DFT results

[HSE06] GeSi9C2 (space group Pmm2), +1.6% uniaxial strain along [100]: cell volume per atom = 16.6 Å^3/atom
[PBEsol] ordered Ta1.5Nb0.5W (space group #123) (remark: without LO-TO splitting): highest phonon wavenumber at q = 0 (without LO–TO splitting) = 212 cm⁻¹
[WC] Na3LuBr6 (space group #146): E_form = -1.86 eV atom⁻¹
[LDA] half-Heusler VCoGe: cell volume per atom = 13.1 Å^3/atom
[TM] Mg3HgTe4 (space group Pm): theoretical smallest direct gap = 1.319 eV
[r2SCAN] CaZnOS (space group P63mc), -0.75% uniaxial strain along [11-20]: average lateral strain = 0.233 %
[r2SCAN] ordered Ba0.5Sr0.5Te (space group #160): E_form = -2.01 eV atom⁻¹
[PET-MAD-S 1.6 (machine-learned potential)] rock salt CaTe (space group #225): cell volume per atom = 32.6 Å^3/atom [measured: volume = 31.93 Å³/atom (diffraction)]
[PBEsol+SOC] stranskiite (CuZn2As2O8): largest local magnetic moment (spin contribution) = 0.598 μ_B, largest orbital moment magnitude on any atom = 0.094 μ_B
[HSE06] HfPt2Ga (space group #194), (11-20) plane strained biaxially by +1.5%: cell volume per atom = 17.3 Å^3/atom
[PBEsol] RhPt3Zn4 (space group #123): D(E) averaged from about 0.2 eV below to about 0.2 eV above EF = 0.214 states/eV per atom
[r2SCAN] Ag2ZnGeS4 (space group #7): εs = 9.0
[SG4] FrCdCl3 (space group Pm-3m), +2.25% shear strain between [110] and [001]: εs = 11.7
[LAK] Na2PbHgCl6 (space group R3): E_form = -1.54 eV atom⁻¹
[PBEsol] YTi5Al4 (space group P4/mmm): theoretical bandgap = 0.00 eV
[PBEsol] Na3TeO3F3 (space group #146), under 12 GPa (remark: without LO-TO splitting): highest phonon wavenumber at q = 0 (without LO–TO splitting) = 827 cm⁻¹
[r2SCAN] rutile-type ZrO2 (space group P42/mnm), +1% biaxial strain in the (001) plane: relative change in the (001) interplanar spacing = -0.620 %
[WC] Si-III, (001) plane strained biaxially by -0.8%: cell volume per atom = 17.9 Å^3/atom [measured: unstrained Si (Ia-3): volume = 18.26 Å³/atom (diffraction)]
[r2SCAN] ordered Sc0.25In0.25Al0.5N (space group #115), under 5 GPa: softest optical mode frequency at q = 0 (negative if unstable) = 116.7 cm⁻¹
[PBEsol] CaPbTi2O6 (space group #25): E_form = -2.80 eV atom⁻¹
[LDA] TlSe-type In0.5Ga0.5Te, under 4 GPa: cell volume per atom = 24.9 Å^3/atom
[HSE06] KCdSb (space group #194): theoretical smallest direct gap = 0.726 eV
[MVS] Ti2Ru4RhAl3 (space group #99): D(E) averaged from about 0.2 eV below to about 0.2 eV above EF = 0.450 states/eV per atom
[r2SCAN] Bi2SeSTe (space group #8): theoretical bandgap = 1.22 eV
[PBEsol] Li2RbPS4 (space group I-42m): E_form = -0.99 eV atom⁻¹
[CAM-B3LYP] MgSeO4 (space group #31): theoretical bandgap = 8.68 eV
[HSE06] TaVTi4Ga2 (space group #139), (001) plane strained biaxially by +2% (remark: doubtful): energy relative to the unstrained structure = -0.177 meV per atom, ⟨σ∥⟩ (tension positive) = -0.360 GPa
[HSE06+D3(BJ)] Sb2Se2Te (space group #160), -3% uniaxial deformation along [0001], cell otherwise fixed: theoretical bandgap = 0.29 eV
[HISS] TiGe3C4 (space group P3m1): theoretical smallest direct gap = 2.751 eV
[HSE06] Ag2SiS3 (space group Cc): softest optical mode frequency at q = 0 (negative if unstable) = 27.26 cm⁻¹
[PBEsol] Rb2LuGaBrCl5 (space group #1): εs = 11.9
[r²SCAN+D3(BJ)] TiSnPtTe6 (space group P3m1): E_form = -0.45 eV atom⁻¹